DFT results

crystal; symmetry; system; experiment; method; remark; result
HgAg3; Pm-3m; -; HgAg3 (luanheite, hexagonal): density = 12.5 g/cm³; DFT (LDA); -; "lattice parameter along the a axis 4.071 Å; density 12.90 g/cm³; average nearest-neighbor distance 2.879 Å; smallest interatomic separation 2.879 Å"
GeSiO4; P21/c; -; -; DFT-PBEsol; -; "lattice parameter along the a axis 5.118 Å; lattice constant b 4.320 Å; c 5.117 Å"
trigonal SnSi5C6; P3m1, No. 156; silicon-site gallium (site 1 of 5), 1-in-15 replacement; -; DFT-PBE; -; "lattice parameter along the a axis 3.183 Å; c 15.77 Å; mean distance between the dopant and its 4 nearest neighbours 2.052 Å; relative change in volume per atom 0.983 %"
cubic CuPd2Li; Fm-3m, No. 225; palladium-site indium, 1-in-16 replacement; -; DFT-PBE; -; "lattice parameter along the a axis 6.034 Å; mean distance between the dopant and its 8 nearest neighbours 2.704 Å; relative change in volume per atom 1.232 %"
chalcopyrite CuBS2; -; -; a = 5.044, c = 8.947 Å (powder X-ray diffraction); DFT (r2SCAN); -; "lattice parameter along the a axis 4.989 Å; c 9.032 Å"
orthorhombic MnK2S2; Ibam, No. 72; -; a = 6.932, b = 12.636, c = 6.179 Å (diffraction, on the paper's own axes); DFT-PBEsol; -; "lattice parameter along the a axis 6.795 Å; lattice constant b 12.54 Å; c 6.177 Å"
TiSiO4; P2; N substituting for O (site 2 of 6), 1 in 24; -; DFT-PBEsol; -; "lattice parameter along the a axis 5.829 Å; lattice constant b 5.327 Å; c 9.290 Å; mean distance between the dopant and its 2 nearest neighbours 1.883 Å; relative change in volume per atom 0.757 %"
tetragonal NiFeB2; I-4m2, No. 119; -; -; DFT-PBEsol; -; "lattice parameter along the a axis 2.925 Å; c 14.54 Å"
rhombohedral Sb; R-3m; -; a = 4.307, c = 11.273 Å (trigonal); DFT-PBE; -; "lattice parameter along the a axis 4.375 Å; c 11.54 Å"
orthorhombic SnSi5; Fmm2, No. 42; silicon-site germanium (site 6 of 7), 1-in-30 replacement; -; DFT-PBEsol; -; "lattice parameter along the a axis 3.963 Å; lattice constant b 9.558 Å; c 29.77 Å; mean distance between the dopant and its 4 nearest neighbours 2.425 Å; relative change in volume per atom 0.354 %"
trigonal TiK2F6; P-3m1, No. 164; potassium-site barium, 1-in-6 replacement; -; DFT-PBE; doubtful; "lattice parameter along the a axis 5.824 Å; c 4.726 Å"
rhombohedral BiAgS2; R-3m, No. 166; -; "a = 4.07, c = 19.06 Å (β, matildite); BiAgS2 (room-temperature phase, hexagonal, P-3m1): density = 6.94 g/cm³ (298 K, X-ray)"; DFT-PBEsol; -; "lattice parameter along the a axis 3.989 Å; c 18.48 Å; density 7.450 g/cm³; average nearest-neighbor distance 2.744 Å; smallest interatomic separation 2.717 Å"
ScNb2VB4; Amm2; -; -; DFT-PBE; -; "lattice parameter along the a axis 6.218 Å; lattice constant b 3.308 Å; c 8.717 Å"
tetragonal NiCoSi4; P4/mmm, No. 123; -; -; DFT-PBE; -; "lattice parameter along the a axis 3.806 Å; c 5.379 Å"
InAlN2; Pmn21; -; -; DFT-PBE; -; "lattice parameter along the a axis 3.322 Å; lattice constant b 5.891 Å; c 5.338 Å; density 5.399 g/cm³; average nearest-neighbor distance 1.962 Å; smallest interatomic separation 1.882 Å"
Mg2FeClBr5; P3m1; -; -; rVV10; -; "lattice parameter along the a axis 3.797 Å; c 18.38 Å"